Computed values

compound	symmetry	case	theory	V/N [Å³/atom]	lab value
B1 yttrium mononitride	-	[001] axis strained uniaxially by -0.75%	TM	14.5	unstrained YN (Fm-3m): volume = 14.50 Å³/atom (diffraction)
monoclinic HfO8Sn3	P2	at a pressure of 3 GPa	PET-OMat-S (machine-learned potential)	12.2	-
monoclinic Co3Ge4Ir	C2/m	-	PBEsol	13.6	-
monoclinic manganese(II) pyroarsenate	C2/m	treated as non-magnetic	PBEsol	12.8	Mn2As2O7 (C2/m): volume = 12.57 Å³/atom (295 K, diffraction)
Zn3InAlSe6	R3	-1.5% biaxial strain in the (0001) plane	r2SCAN	24.2	-
tetragonal O6Pb2RuTa	P4/mmm	biaxial ε∥ = -2%, (110) plane	PBEsol	12.5	-
tetragonal CdPb3Se4	P4/mmm	biaxial ε∥ = +1%, (100) plane	PBEsol	27.4	-
MoSi2-type AlCr2	-	[100] axis strained uniaxially by -2%	PBEsol	12.1	-
monoclinic Mg2O7SrTi2	Cm	ordered Cm structure with 50% unlike-atom pairs	HSE06	11.3	-
cubic Ba2BiLuO6	Fm-3m	-	r2SCAN	15.6	-
orthorhombic BeMg3S3Te	Amm2	-	HSE06	22.7	-
trigonal Hf7N4Ta	P3m1	biaxial ε∥ = -0.8%, (0001) plane	HSE06	15.0	-